At the DFT (PBE) level, cubic nickel disilicide (space group Fm3̄m) shows a D(E) averaged from about 0.2 eV below to about 0.2 eV above EF of 0.304 states/eV per atom and a mean carrier speed at the Fermi energy of 6.913 10⁵ m/s.

At the r²SCAN0 level, N substituting for O (site 2 of 5) in H2CuSO5 (space group P-1) (10% N) shows a theoretical maximum bandgap in the neighbourhood of the Fermi energy of 2.437 eV, a theoretical HOMO-LUMO gap of 2.307 eV, a net spin magnetisation per cell of 1 Bohr magnetons and a largest local spin magnetic moment μ_spin of 0.808 Bohr magnetons.

According to SevenNet-l3i5 (machine-learned potential), tetragonal Ge₂HfSc₂Sr (space group I4mm) (remark: without LO-TO splitting) has a highest phonon wavenumber at q = 0 (without LO–TO splitting) of 255 1/cm.

At the MS2 level, Ta substituting for W in hP12-WB2 (space group P63/mmc) (25% Ta) shows a D(E) averaged from about 0.4 eV below to about 0.4 eV above EF of 0.264 states/eV per atom.

According to r²SCAN+D3(BJ), Br substituting for S (site 3 of 4) in WMoS4 (space group P-3m1) (1 in 32) has a unit-cell parameter a of 3.170 Å, a lattice parameter c of 24.83 Å, a mean dopant–neighbour distance over the 3 closest atoms of 2.643 Å and a relative variation of the volume per atom of 0.441 %.

In experiments on bulk HfSe2 (1T, P-3m1), the smallest direct gap is 2.02 eV (reflectivity). According to r2SCAN meta-GGA, a monoclinic hafnium(IV) selenide(001) slab (space group P2₁/c) (t_film = 12.9 Å) has a theoretical lowest direct band-gap energy E_dir of 1.353 eV.

At the DFT (PBE) level, cubic BrCl₃Li₄ (space group Pm3̄m) shows a Debye temperature (elastic) of 353.5 K.

At the PET-OMat-S+D3(BJ) (machine-learned potential) level, a Li substitutional on Zn in tetragonal MgO₂Zn (space group P4/mmm) (-1.5% biaxial strain in the (001) plane, 1/8 doping) shows an energy of substitution of -0.76 eV.

According to PBE+D3(BJ), a sheet of 1T-NbSe2 (space group P-3m1) (2 layers) has a D(E) averaged from about 0.2 eV below to about 0.2 eV above EF of 0.566 states/eV per atom.

At the DFT (PBEsol) level, monoclinic GeO₇Sc₂Si (space group Cm) shows an average electron effective mass of 2.21 m_e.

At the PET-OMat-S (machine-learned potential) level, a neutral Li-on-Ag antisite (8-fold site) in LiAg3O2 (space group Ibam) (24-atom cell, from the pure elements) shows an E_form of -2.15 eV.

According to r2SCAN meta-GGA, a tetragonal zirconium(IV) oxide(100) slab (space group P4₂/nmc) (t_film = 16.3 Å) has an ionization potential (IP) of 5.85 eV.

According to PBE+D3, an α-quartz germanium(IV) oxide(0001) slab (t_film = 9.5 Å) has an ionization potential (IP) of 8.18 eV.

Experimentally, bulk NiS (hexagonal NiAs-type, low-temperature phase, P63/mmc) has a band gap of 0.15 eV (single crystal, optical reflectivity). At the DFT (PBEsol) level, a hexagonal nickel sulphide(101̄0) slab (t_film = 8.8 Å) shows a theoretical bandgap energy of 0.00 eV.

According to PBE+D3, MgZn3S3Se (space group Cm) has a theoretical lowest direct band-gap energy E_dir of 2.275 eV.

At the DFT (PBE) level, monoclinic Cu₂Pt (space group C2/m) shows a shortest interatomic distance d_min of 2.592 Å.

At the HSE06@PBE level, a neutral O vacancy defect (site 1 of 2) in tetragonal O₈Rb₃Ta (space group I4̄2m) (24-atom host supercell) shows a theoretical maximum bandgap in the neighbourhood of the Fermi energy of 5.352 eV and a theoretical HOMO-LUMO gap of 5.352 eV.

According to DFT-LDA, an orthorhombic As₂B₃Sb(100) slab (space group Imm2) (t_film = 3.5 Å) has a CBM depth below vacuum of 4.44 eV.

According to PBE+D3(BJ), a sheet of rhombohedral ZnIn2S4 (space group R3m) (1 layer) has an energy of cleavage of 0.57 J m-2.

At the PW91 level, orthorhombic In₂N₃Zr (space group Immm) (remark: doubtful: it includes the strain energy of another functional's geometry) shows an energy of mixing ΔE_mix (reference states: ZrN and InN, both in space group Fm3̄m) of 178.6 meV per atom.

According to DFT-LDA, an atomically thin sheet of monoclinic HfS₄Zr (space group P2/m) (1L) has an ionization potential (IP) of 6.52 eV.

At the DFT (PBEsol) level, a tetragonal Pb₂SSe(110) slab (space group P4/mmm) (t_film = 12.0 Å) shows a specific surface energy of 0.22 J m-2.

According to r2SCAN meta-GGA, a rhombohedral CdHgSTe(112̄0) slab (space group R3m) (t_film = 6.7 Å) has a CBM depth below vacuum of 4.00 eV.

According to PET-OMAD-S+D3(BJ) (machine-learned potential), rhombohedral CdS₄TeZn₄ (space group R3m) has a volume of 21.3 Å3/atom.